Li2HfO3 (space group C2/c) / r2SCAN meta-GGA / cell volume per atom: 9.9 Å3/atom
AlB2-type ZrB2 (space group P6/mmm) / r2SCAN meta-GGA / cell volume per atom: 10.3 Å3/atom; vs lab value: volume = 10.18 Å³/atom (diffraction)
B3 Lu1 (space group Cmmm) / r2SCAN meta-GGA / cell volume per atom: 9.9 Å3/atom
Mg2ZrIr2 (space group P41212) / r2SCAN meta-GGA / cell volume per atom: 17.3 Å3/atom
HfZr2O3 (space group P-62m) / r2SCAN meta-GGA / cell volume per atom: 12.7 Å3/atom
Ti2Ni3Si (space group P63/mmc) / r2SCAN meta-GGA / cell volume per atom: 12.4 Å3/atom
Bi1 Hf2 O8 Sc1 (space group P2) / DFT (PBEsol) / cell volume per atom: 12.3 Å3/atom
Ba3TiO4(O2) (space group R3c) / r2SCAN meta-GGA / cell volume per atom: 17.3 Å3/atom
Nb3N2 (space group P6322) / r²SCAN+rVV10 / cell volume per atom: 12.3 Å3/atom
Hf5 Zr4 (space group P63/mcm) / r2SCAN meta-GGA / cell volume per atom: 22.5 Å3/atom
Ni3 Si2 Ta4 (space group P-62m) / r2SCAN meta-GGA / cell volume per atom: 14.3 Å3/atom
Al1 Co4 Fe5 (space group P4/mmm) / r2SCAN meta-GGA / cell volume per atom: 11.6 Å3/atom
Be2 Ni2 Ru1 Zr1 (space group Cmmm) / r2SCAN meta-GGA / cell volume per atom: 12.0 Å3/atom
C3 Hf4 N1 (space group R-3m) / r2SCAN meta-GGA / cell volume per atom: 12.3 Å3/atom
B3 V1 W4 (space group P4/mbm) / r2SCAN meta-GGA / cell volume per atom: 11.4 Å3/atom
thortveitite-type In2Ge2O7 (space group C2/m) / r2SCAN meta-GGA / cell volume per atom: 13.0 Å3/atom; vs lab value: volume = 12.54 Å³/atom (diffraction)
Ca1 Hf1 O3 (space group R3c) / r2SCAN meta-GGA / cell volume per atom: 13.0 Å3/atom
Ca1 Hf3 N4 (space group R-3m) / r2SCAN meta-GGA / cell volume per atom: 12.2 Å3/atom
Cd1 Ge1 In2 N4 (space group I-42m) / r2SCAN meta-GGA / cell volume per atom: 14.3 Å3/atom
B2 Re1 Ta1 W2 (space group Fmm2) / r2SCAN meta-GGA / cell volume per atom: 12.4 Å3/atom
β-TeO3 / r²SCAN+rVV10 / cell volume per atom: 11.3 Å3/atom; vs lab value: volume = 11.27 Å³/atom (diffraction)
Cu1 Na3 O12 Ta4 (space group R3) / r2SCAN meta-GGA / cell volume per atom: 11.6 Å3/atom
Cs3NaGe9 (space group P4) / r2SCAN meta-GGA / cell volume per atom: 39.9 Å3/atom
ThCuSn (space group P63/mmc) / r²SCAN+rVV10 / cell volume per atom: 23.5 Å3/atom